[MACE-MPA-0+D3(BJ) (machine-learned potential)] CdHg4S5 in I-4m2: lowest zone-center optical phonon frequency (negative if imaginary) = 18.90 cm⁻¹
[DFT (PBEsol)] tetragonal lead hafnium tin oxide (Pb₂HfSnO₆) in P4/mmm, no. 123 (remark: doubtful): orientationally averaged effective hole mass (harmonic average) = 1.694 m_0
[DFT (PBEsol)] Ga3PAsSb in Imm2, +1% biaxial strain in the (001) plane: average volume per atom = 23.8 A^3/atom
[PBE+U] Tl4CuCrF8 in P4/mmm: net magnetic moment μ = 0.27 Bohr magnetons per atom
[DFT (PBE)] cubic strontium titanium trioxide in Pm3̄m, no. 221: theoretical Eg^dir = 2.234 eV [lab value: smallest direct gap 3.77 eV (cubic perovskite, single crystal, 300 K, spectroscopic ellipsometry)]
[DFT (PBE)] La2MnScO6 in P4/mmm, at 3 GPa: net magnetic moment μ = 0.36 Bohr magnetons per atom
[PET-OMAD-S (machine-learned potential)] AuSbS2 in R-3m: average volume per atom = 19.8 A^3/atom
[PW91] monoclinic yttrium hafnium zirconium oxide (Y₂HfZrO₇) in Cm, no. 8: me* = 0.50 m_0